Computed values

CaAu2Si2 in I4/mmm by r2SCAN => phonon-limited resistivity at 300 K along the best direction in r2SCAN 10.15 μΩ cm
Y₆C₃Te₂ in C2/m by Meep, on r2SCAN => wire-grid extinction ratio at 365 nm 18.4 dB, wire-grid transmittance at 365 nm 69 %
CoGa₂O₄ (cobalt gallium oxide) in Fd3̄m by r2SCAN => bulk modulus 198 GPa
ZnS (zinc sulfide) in P6₂22 by HSE06+D3 (remark: with a line 85% as strong at 248 cm⁻¹) => frequency of the strongest Raman line in HSE06 351 cm⁻¹
Ba₃Sc(CO₃)F₇ in Pnma, NM calculation by HSE06+D3 => volume 15.1 Å³ per atom; vs experiment: Ba3Sc(CO3)F7 (Cmcm): volume = 15.43 Å³/atom (diffraction)
Mg2PbGeP4 in I-4 by strained cells' stresses (r2SCAN) => longitudinal modulus, as AMSET was given it 102 GPa
Cd₃BeS₄ (cadmium beryllium sulfide) in I4̄2m by PBEsol, with HSE06's band energies => weighted electron mobility, the mobility times the density-of-states mass to the power 3/2 31 cm²/(V s), electron mobility along c, where the crystal is tetragonal, trigonal or hexagonal 300 cm²/(V s)
SrLu₂S₄ (strontium lutetium sulfide) in Pnma by r2SCAN+rVV10 => electrons' distance to the next band at their edge 0.73 eV, holes' least distance to the next band, among the states near their edge 0.07 eV, hole mass in the lightest direction 0.42 mₑ, hole mass in the heaviest direction 2.32 mₑ, distance from the holes' edge to the other spin's 0.00 eV, holes' distance to the next band at their edge 0.20 eV